DFT results

| crystal | symmetry | case | method | remark | result | experimental value |
|---|---|---|---|---|---|---|
| CHfInSc₂ | P4/mmm, no. 123 | - | GGA-PBEsol | - | lattice constant a 4.481 angstrom; c lattice constant 4.483 angstrom; calculated density 7.291 g cm⁻³; ⟨dNN⟩ 2.426 angstrom | - |
| monoclinic CNRb | - | - | GGA-PBEsol | doubtful | lattice constant a 7.771 angstrom; b lattice parameter 4.525 angstrom; c lattice constant 9.266 angstrom; angle β between the conventional lattice vectors a and c 106.9 degrees | a = 7.8, b = 4.876, c = 9.527 Å (4 K, neutron powder diffraction, on the paper's own axes) |
| CoPS | Pmn2₁, no. 31 | -1% uniaxial strain along [100] | HSE | - | lattice constant a 3.334 angstrom; b lattice parameter 4.434 angstrom; c lattice constant 5.379 angstrom; calculated density 5.094 g cm⁻³; ⟨dNN⟩ 2.175 angstrom; shortest P–neighbor distance in the first coordination shell 2.152 angstrom | unstrained CoPS (pyrite-type derivative, tetragonal): density = 5.08 g/cm³ (298 K, X-ray density) |
| CaS₂Sr | P4/mmm, no. 123 | +3% biaxial strain in the (001) plane | r²SCAN | - | lattice constant a 4.290 angstrom; c lattice constant 5.832 angstrom; calculated density 2.967 g cm⁻³; ⟨dNN⟩ 2.916 angstrom; shortest Sr–neighbor distance in the first coordination shell 2.916 angstrom; maximum distance from Sr to its first-shell neighbors 3.034 angstrom | - |
| Ge₂Si₂TaW | Cmmm, no. 65 | - | r²SCAN | - | lattice constant a 4.671 angstrom; b lattice parameter 8.124 angstrom; c lattice constant 4.658 angstrom; calculated density 10.64 g cm⁻³; ⟨dNN⟩ 2.667 angstrom | - |
| scheelite-type BaWO4 | I41/a | - | r²SCAN | - | lattice constant a 5.644 angstrom; c lattice constant 12.68 angstrom; calculated density 6.332 g cm⁻³; ⟨dNN⟩ 1.944 angstrom; mean nearest-neighbour (NN) distance of barium for a coordination number of 8 2.768 angstrom | a = 5.614, c = 12.715 Å (tetragonal), density = 6.4 g/cm³ (tetragonal) |
| YAP (AlO₃Y) | - | at 6 GPa | r²SCAN | - | lattice constant a 5.266 angstrom; b lattice parameter 7.316 angstrom; c lattice constant 5.141 angstrom; calculated density 5.496 g cm⁻³; ⟨dNN⟩ 1.954 angstrom; shortest Y–neighbor distance in the first coordination shell 2.237 angstrom | AlO3Y (perovskite, Pnma): a = 3.68 Å (cubic or pseudocubic cell, on the paper's own axes); AlO3Y (perovskite, Pnma) at ambient pressure: density = 5.35 g/cm³ (from unit-cell volume) |
| AlAs₃Ga₃P | R3m, no. 160 | +2.4% biaxial strain in the (11-20) plane | HSE | - | lattice constant a 4.040 angstrom; c lattice constant 39.94 angstrom; calculated density 4.418 g cm⁻³; ⟨dNN⟩ 2.444 angstrom; shortest Ga–neighbor distance in the first coordination shell 2.409 angstrom; maximum distance from Ga to its first-shell neighbors 2.508 angstrom | - |